## V2TaIr (P42/mmc, no. 131)
HSEsol results
calculated energy gap: 0.0 eV

## RbK3Na4S4 (I4mm)
GGA-PBEsol results
calculated energy gap: 2.4 eV

## Ca6S5Se (C2/m, no. 12), uniaxial strain ε = -2% along [100]
GW (G₀W₀@PBEsol) results
calculated energy gap: 3.8 eV

## delafossite CuGaO2 (R-3m)
mBEEF results
calculated energy gap: 1.2 eV
experiment: band gap = 2.55 eV (powder, optical absorption)

## PbSi3CGe3 (Amm2, no. 38), +2.25% biaxial strain parallel to (010), zero out-of-plane strain
v2-sregTM results
calculated energy gap: 0.0 eV

## Ti4PdInC2 (P-6m2, no. 187)
HSE03 results
calculated energy gap: 0.0 eV

## Na7BiO6 (R3, no. 146)
GW (G₀W₀@r²SCAN) results
calculated energy gap: 3.3 eV

## CaTeO4 (P2/c, no. 13), at the lattice parameters of CaWO4
DD-PBE0+SOC results
calculated energy gap: 5.0 eV

## TlHfS2Cl (P21/m), +3% uniaxial strain along [010]
GGA-PBEsol results
calculated energy gap: 1.2 eV

## Au2As (Fm-3m)
GAM results
calculated energy gap: 0.0 eV

## InGaB2N4 (Amm2, no. 38), uniaxial strain ε = +3.6% along [010]
r²SCAN results
calculated energy gap: 2.1 eV

## Cu3TaS3Te (R3m, no. 160), [0001], [1-100] shear strain component = +1.12%
DD-RSH-CAM results
calculated energy gap: 2.9 eV

## HfTiO4 (Pmn21), on the lattice of HfZrO4
HSE06 results
calculated energy gap: 2.8 eV
experiment: HfTiO4 (orthorhombic, Pbcn): optical gap = 3.42 eV (film, as deposited, indirect allowed transition, XPS Hf:Ti 0.48:0.52, optical absorption)

## Fr2Tl2I3Br (Pm, no. 6), uniaxial strain ε = +1% along [001]
r²SCAN results
calculated energy gap: 3.3 eV

## NbVC (P21/m, no. 11)
HSE06 results
calculated energy gap: 0.0 eV

## Pt5Au (P4/mmm), +2.4% biaxial strain in the (001) plane
HSE06 results
calculated energy gap: 0.0 eV